First-principles data

* scacchite (MnCl2): HSE06 calculated least direct gap 5.10 eV
* NaN3 (I4/mcm, no. 140): PBEsol calculated least direct gap 3.65 eV
* CsCuSeO3 (P2_1/m, no. 11): HSE06 calculated least direct gap 4.24 eV
* KLuZnPo3 (Cmcm): HSE06 calculated least direct gap 1.50 eV
* SrBe2N2 (I4/mcm, no. 140): HSE06 calculated least direct gap 3.18 eV
* Cs3InGe3Cl12 (R3m, no. 160): r2SCAN+rVV10 calculated least direct gap 2.18 eV
* Hg3Te2Cl2 (I2_13, no. 199): HSE06 calculated least direct gap 2.87 eV [experimental value: smallest direct gap 2.82 eV (295 K, absorption edge)]
* K3Si3B2O10Cl (P21212): HSE06 calculated least direct gap 6.88 eV
* LiOCN (R3m, no. 160): r2SCAN calculated least direct gap 5.51 eV
* PbMg2F6 (P-31m, no. 162): HSE06 calculated least direct gap 6.75 eV
* Na3BiZn2O6 (C2/m): HSE06 calculated least direct gap 3.04 eV, density 6.01 g/cm³
* Tl6SbI3 (Fm-3m): PBE calculated least direct gap 0.40 eV
* K3BAs2 (C2/c): HSE06 calculated least direct gap 2.39 eV
* LaAlN2 (I-42d, no. 122): r2SCAN calculated least direct gap 2.74 eV
* NaNbSi2O7·3H2O (P1): HSE06 calculated least direct gap 5.38 eV
* schafarzikite-type MgSb2O4: r2SCAN+rVV10 calculated least direct gap 2.70 eV